crystal, space group, system, method, remark, result, experiment
Nb2TaTiN4, P3m1, "neutral titanium monovacancy, +1.5% biaxial strain in the (0001) plane, 32-atom supercell", r2SCAN, "doubtful: the average over energy may be far from the value at the Fermi level itself, and can even change the other way", electronic density of states near the Fermi level (within about 0.4 eV) 0.256 states/eV per atom, -
ZnMgO2, Cmmm, -, PBE, -, lattice parameter along the a axis 7.881 Å; b 7.887 Å; c-axis length 3.302 Å; D_calc 3.937 g/cm^3; average nearest-neighbor distance ⟨dNN⟩ 1.971 Å; minimum nearest-neighbour distance 1.957 Å, -
MoSi3C4, P3m1, -, PBEsol, without LO-TO splitting, highest Γ-point phonon frequency 830 1/cm, -
ZnSiP2 (11-20), P3m1, d_slab = 7.5 Å, PBE+D3(BJ), doubtful: it includes the strain energy of another functional's geometry, surface energy σ 0.8 J m⁻², -
antifluorite Li2S, Fm-3m, -, PBEsol, -, formation energy per atom -1.4 eV/atom, formation enthalpy -446.6 kJ/mol (298 K)
NaRbClI (110), P4mm, d_slab = 9.7 Å, SCAN, doubtful: it includes the strain energy of another functional's geometry, surface energy σ 0.1 J m⁻², -
HfGeO4, I4_1/a, "neutral germanium on the hafnium site, cell size N_atoms = 24", LAK, -, calculated widest band gap in the vicinity of the Fermi level 2.838 eV; calculated energy gap between occupied and unoccupied states 2.838 eV, -
Sb2Se2Te, -, "nanosheet, biaxial strain ε∥ = -1.6%", PBEsol, doubtful, E_vac − E_VBM 5.2 eV, -
MoTaSe4, Cm, "nanosheet, 1-layer", LDA, doubtful: it includes the strain energy of another functional's geometry, formation energy per atom -0.7 eV/atom, -
B2NP (11-20), R3m, d_slab = 5.8 Å, LDA, -, conduction band minimum below the vacuum level 4.5 eV, -
sinoite (Si2N2O), -, -, MACE-MPA-0 (machine-learned potential), -, mean atomic volume 12 Å^3/atom, volume 11.82 Å³/atom (diffraction)
cubic ZnSe (110), -, d_slab = 12.0 Å, TPSS, -, E_vac − E_VBM 5.7 eV, ionisation energy 6.82 eV ((110) face)
Ni2GeSi, Pmn2_1, -, optB88-vdW, doubtful: it includes the strain energy of another functional's geometry, formation energy per atom -0.3 eV/atom, -
ZnF2, -, "(001) film, about 8 Å thick", PBEsol, -, lattice parameter along the a axis 6.677 Å; b 6.677 Å; average nearest-neighbor distance ⟨dNN⟩ 1.942 Å; height difference Δz between the highest and lowest atoms 6.345 Å, -
Ti2ZrBa3O9, P-3m1, "neutral oxygen self-interstitial, cell size N_atoms = 30", PBEsol, -, greatest distance moved by any host atom 0.333 Å, -
As2S3, -, nanosheet, PBEsol, -, conduction band minimum below the vacuum level 3.8 eV, -
MnP-type PtSi (100), -, d_slab = 11.2 Å, PBEsol, -, electronic density of states near the Fermi level (within about 0.2 eV) 0.281 states/eV per atom, -
RbC8 (10-10), P6/mmm, d_slab = 17.2 Å, LDA, -, electron work function 2.6 eV, -
ε-Ti2N (001), P4_2/mnm, d_slab = 7.6 Å, r2SCAN, doubtful: it includes the strain energy of another functional's geometry, surface energy σ 2.9 J m⁻², -
AlScO3, Cm, "titanium substitutional on scandium (4-fold site), x_Ti = 16.7%", HSE06, -, calculated widest band gap in the vicinity of the Fermi level 2.973 eV; calculated energy gap between occupied and unoccupied states 2.463 eV; total magnetic moment per cell 1 μB; largest single-site spin moment (m_max) 0.747 μB, -
ZrSi2-type HfSi2, -, "neutral silicon monovacancy (next to 4 Hf and 4 Si), cell size N_atoms = 30", r2SCAN, -, electronic density of states near the Fermi level (within about 0.4 eV) 0.230 states/eV per atom, -
rhombohedral Sb, R-3m, "Ge substituting for Sb, 12.5% Ge", PBE, -, lattice parameter along the a axis 4.256 Å; c-axis length 11.77 Å; avg. dopant–NN distance (3 neighbors) 2.799 Å; ΔV/V (per-atom volumes) -3.148 %, -
Al2B2N2AsP, Pmm2, -, MACE-MPA-0+D3(BJ) (machine-learned potential), doubtful: it relaxed to a cell whose proportions differ from the given one's by over 8%, mean atomic volume 13 Å^3/atom, -
hcp Mg, P63/mmc, "(0001) surface, 20.6 Å film", PBE, -, electronic density of states near the Fermi level (within about 0.2 eV) 0.430 states/eV per atom, -
Ge2Sb4SeTe7, Cm, -, r2SCAN+rVV10, -, average interlayer spacing 13.91 Å, -
Ru2TaHfO8, C2/m, -, PBEsol, -, electronic density of states near the Fermi level (within about 0.4 eV) 0.622 states/eV per atom; spin polarisation in the vicinity of the Fermi level -20.95 %; largest single-site spin moment (m_max) 0.454 μB, -
corundum-type In2O3 (0001), R-3c, d_slab = 9.8 Å, PBE0@PBE, -, calculated band gap 3.3 eV, "bulk In2O3 (corundum type, R-3c): band gap 3.0 eV (approximate)"
TaWSSe3, P3m1, "neutral Se-on-W antisite, 24-atom cell, from the pure elements", PBE+D3(BJ), -, formation enthalpy 4.6 eV, -
InS, P6_3/mmc, -, PBE+D3(BJ), -, mean atomic volume 26 Å^3/atom, InS (Pnnm): volume 23.29 Å³/atom (diffraction)
Zn5CdS4Se2, P3m1, "neutral selenium monovacancy (next to 4 Zn), cell size N_atoms = 36", HSE06@PBE, -, calculated widest band gap in the vicinity of the Fermi level 1.870 eV; calculated energy gap between occupied and unoccupied states 1.870 eV, -
Al3PAsSb, P3m1, "Se substituting for P, 1 in 4", PBE0, doubtful, total magnetic moment per cell 0.000 μB; largest single-site spin moment (m_max) 0.000 μB, -
diamond-cubic Ge (001), Fd-3m, 14.4 Å film with H-terminated surfaces, rSCAN, -, conduction band minimum below the vacuum level 3.9 eV, -